DFT-HSE06 predicts that cubic GeTe has a calculated lowest direct bandgap of 0.49 eV.
When CrKF3 (I4/mcm) is measured, the Néel temperature is 46 K (magnetic susceptibility). HSE06 fit to orders, Monte Carlo predicts that CrKF3 in I4/mcm (transition: Néel) has a Néel temperature from HSE06 energy mapping of 68 K.
AFQMC on cohesion (with the RPA's size correction) gives Mg2SiO4 in Fd-3m an E_coh (AFQMC) of 5.805 eV/atom and a fraction of the cohesive energy due to electron correlation of 30 %.
r²SCAN+rVV10 predicts that RbPb2F5 in Immm has a mean atomic volume of 18.2 Å3/atom.
DD-r²SCANH with spin-orbit coupling gives AlMg2AgSe4 in Pmn21 an energy by which the lowest direct gap exceeds the band gap with the DD-r2SCANH functional of 0.00 eV.
DFT-r2SCAN predicts that Ru5WSi4 in R-3m has a formation energy of -0.39 eV/atom.
spin-polarised G0W0 from HSE06 predicts that MgV4O10 in Amm2 (start: HSE06) has an onset of empty d states above EC in HSE06-based G0W0 of 0.00 eV.
DFT-PBEsol predicts that In2Au2Sr in Pnma has a formation energy of -0.56 eV/atom.
Measurements on ZnO2H2 (P212121) find a volume of 10.65 Å³/atom (5 K, diffraction). the RPA on the volume (on r²SCAN's orbitals) predicts that ZnO2H2 in P212121 has a V_RPA of 10.87 Å3/atom.
r²SCAN+rVV10 gives SbSe2 in Cmc21 a bulk modulus B0 of 26 GPa.
r²SCAN+rVV10 gives LaSb3Te6 in P21/m a magnetic moment of 0.00 μ_B/atom.
When N2H2O2 (C2/c) is measured, the formation enthalpy is -89.5 kJ/mol (solid, 298.15 K, nitroazane). rev-vdW-DF2 gives N2H2O2 in C2/c a formation energy of -0.30 eV/atom.